In the lab, GeO2 (rutile, P42/mnm) shows a band gap of 4.68 eV (10 K, optical absorption). Within PBE, GeO2 [Ima2] is found to have a calculated smallest direct gap of 3.860 eV. tetragonal PbTiO3 [P4mm] was studied in PBE (remark: doubtful: it relaxed to a cell whose proportions differ from the given one's by over 8%), where its calculated smallest direct gap equals 2.873 eV. Experimentally, CsLiMoO4 (F-43m) has an optical gap of 4.2 eV (single crystal, optical absorption edge). Within GW (G0W0@PBE), CsLiMoO4 [F-43m] is found to have a calculated smallest direct gap of 6.412 eV. ordered Cd0.5Zn0.5F2 [Cmmm] (P = 12 GPa) was studied in GW (G0W0@PBE), where its calculated smallest direct gap equals 6.245 eV. Within HSE06@PBE, TlGaTe2 [I4/mcm] is found to have a calculated smallest direct gap of 0.920 eV. Within PBE+D3(BJ), ordered In0.5Ga0.5S0.5Se0.5 [R3m] (ε_[11-20] = +3%, uniaxial) is found to have a calculated smallest direct gap of 0.532 eV. Within HSE06, scandium indium oxide (ScInO3) [R3c] is found to have a calculated smallest direct gap of 4.426 eV. ordered In0.25Sc0.25Al0.5N [P-42m] was studied in HSE06, where its calculated smallest direct gap equals 3.615 eV.